First-principles data

r²SCAN+D4 run on AuSbSe (space group Pca21) finished: density = 8.49 g/cm³, energy above competing phases = 33 meV/atom
r2SCAN run on Sc2Zr5Ir3 (space group P4/mbm) finished: density = 8.85 g/cm³, energy above competing phases = 59 meV/atom, cohesive energy = 6.46 eV/atom, states at Fermi level = 0.75 per eV per atom
DD-r²SCANH run on dimagnesium diborate (space group P-1) finished: excess of the least direct gap over the band gap by DD-r2SCANH = 0.10 eV
HSE06 run on perovskite barium zirconium trisulfide finished: computed band gap = 1.80 eV [experiment: band gap 1.81 eV (distorted perovskite, ceramic, 300 K, photoluminescence)]
r2SCAN run on ZnPt(CN)4 (space group I4/mmm) finished: volume = 18.0 Å³/atom
r2SCAN run on MgPt5Se (space group P4/mmm) finished: resistivity at 300 K = 24.8 μΩ cm
DD-r²SCANH with spin-orbit coupling run on CsBr3 (space group Pnma) finished: excess of the least direct gap over the band gap by DD-r2SCANH = 0.07 eV
r²SCAN+rVV10 run on Mo3C2 (space group Immm) finished: volume = 11.6 Å³/atom
r2SCAN run on Tl2ZnI4 (space group P21) finished: computed least direct gap = 3.36 eV
r²SCAN, for the best-conducting or the mean polarisation run on SrLa2Cd2H2 (space group I4/mmm), wavelength: 633, thickness: 10 finished: energy of the lowest plasmon for the best-conducting or the mean polarisation = 8.16 eV
r2SCAN run on MnNi3N (space group Pm-3m) finished: magnetic moment = 1.08 μB/atom
r²SCAN's bands fitted to HSE06's (with spin-orbit coupling) run on Y2SiCl2 (space group P-3m1) finished: band gap of the bands used, in HSE06 with spin-orbit coupling, negative for an overlap = 0.28 eV
r²SCAN+rVV10 run on K2TeSe3 (space group Pnma) (remark: without LO-TO splitting) finished: highest zone-center phonon = 249 cm-1
PBEsol run on Pd2CuZn (space group Fm-3m) finished: phonon-limited resistivity at 300 K along the best direction = 2.63 μΩ cm, ratio of the highest to the lowest resistivity by direction = 1.00, phonon-limited resistivity at 77 K by Ziman's formula = 0.46 μΩ cm, rise of the phonon-limited resistivity with temperature at 300 K = 0.355 % per K, Drude lifetime of the electrons at 300 K = 55.8 fs, plasma energy in PBEsol = 5.77 eV
r²SCAN+rVV10 run on LiSnI3 (space group Imm2) finished: density-of-states mass of the electrons = 1.62 mₑ, electron mass in the lightest direction = 0.07 mₑ, electrons' distance to the next band at their edge = 1.31 eV, density-of-states mass of the holes = 1.82 mₑ, hole mass in the lightest direction = 0.21 mₑ, hole mass in the heaviest direction = 2.08 mₑ
r²SCAN+rVV10 run on Ga2ZrSe4 (space group R3m) finished: density = 5.20 g/cm³, energy above competing phases = 0 meV/atom, cohesive energy = 4.32 eV/atom
r2SCAN run on KGeTe (space group Cmcm) finished: least plasma energy over polarisations = 0.90 eV, share of sunlight that a flat surface absorbs = 68 %, plasmonic quality −ε1/ε2 at 555 nm = 0.00, reflectance at 555 nm = 22 %, transmittance of daylight through a film 10 nm thick = 73 %, contrast of the reflectance between polarisations at 555 nm = 23 points
r²SCAN+rVV10 run on thorium dicarbide (space group P3121) finished: spin polarisation of the current, negative for the minority spin = 0.0 %, root-mean-square Fermi velocity = 6.60 10⁵ m/s, lowest plasma frequency of any direction = 2.35 eV, resistivity times mean free path = 13.3 10⁻¹⁶ Ω m², resistivity times mean free path, along the best axis = 9.6 10⁻¹⁶ Ω m², resistivity times mean free path, along the worst axis = 55.6 10⁻¹⁶ Ω m²
r2SCAN run on Sr3Au2Te2 (space group R-3m) finished: density = 6.63 g/cm³, energy above competing phases = 38 meV/atom, cohesive energy = 3.86 eV/atom, states at Fermi level = 0.18 per eV per atom
r²SCAN+rVV10 run on GaSn2Br5 (space group P21/c) finished: computed Kane energy of the transition across the least direct gap = 0.00 eV
r2SCAN run on Li3BaCu2Si2 (space group R-3m), wavelength: 633, thickness: 10 finished: redness a* = -14, yellowness b* = 23, chroma C* = 27, share of sunlight that a flat surface absorbs = 48 %, transmittance of daylight through a film 10 nm thick = 46 %, width of the hyperbolic range of photon energy = 0.61 eV
r2SCAN run on sodium orthophosphate (space group Pnma) finished: volume = 12.6 Å³/atom
r2SCAN run on Li3Tl2 (space group I4/mmm) finished: density = 7.28 g/cm³, energy above competing phases = 12 meV/atom, cohesive energy = 2.04 eV/atom, states at Fermi level = 0.27 per eV per atom
DD-r²SCANH with spin-orbit coupling run on KBaNbO4 (space group Pna21) finished: excess of the least direct gap over the band gap by DD-r2SCANH = 0.00 eV